DFT results

When RbNiF3 in Pm-3m is calculated with PBEsol+U, the highest spin moment of any atom is 1.775 Bohr magnetons.

When Cd7NiO8 in Cm is calculated with PBE+U, the highest spin moment of any atom is 1.810 Bohr magnetons.

When cubic perovskite KMnF3 in Pm-3m (-2% biaxial strain in the (001) plane) is calculated with BLYP, the highest spin moment of any atom is 4.436 Bohr magnetons. In the lab, unstrained KMnF3 (perovskite, Pm-3m) shows an ordered moment of 5.1 μB (for Mn, neutron diffraction).

When Na2V3O8 in P4bm is calculated with PBE+U, the highest spin moment of any atom is 1.020 Bohr magnetons.

When Fe2IrPd in P4/mmm ((001) biaxial strain, ε = +1.6%) is calculated with revPBE, the highest spin moment of any atom is 2.988 Bohr magnetons.

When NaTmO2 in I4_1/amd ((001) biaxial strain, ε = +3%) is calculated with PBE, the highest spin moment of any atom is 1.813 Bohr magnetons, the energy difference ΔE with respect to the unstrained lattice is 15.72 meV atom⁻¹ and the mean biaxial stress (tension positive) is 6.030 GPa.

When CdMnO2 in R-3m ((0001) biaxial strain, ε = +2.4%) is calculated with PBE, the highest spin moment of any atom is 4.319 Bohr magnetons, the energy difference ΔE with respect to the unstrained lattice is 8.682 meV atom⁻¹ and the mean biaxial stress (tension positive) is 4.739 GPa.

We ran r2SCAN on NiWO4 in P2/c (-1.5% biaxial strain in the (001) plane) and found that its highest spin moment of any atom is 1.653 Bohr magnetons, its energy difference ΔE with respect to the unstrained lattice is 4.918 meV atom⁻¹ and its mean biaxial stress (tension positive) is -4.747 GPa. In the lab, unstrained NiWO4 (P2/c) shows an ordered moment of 2.25 μB (single crystal, for Ni, single-crystal neutron diffraction).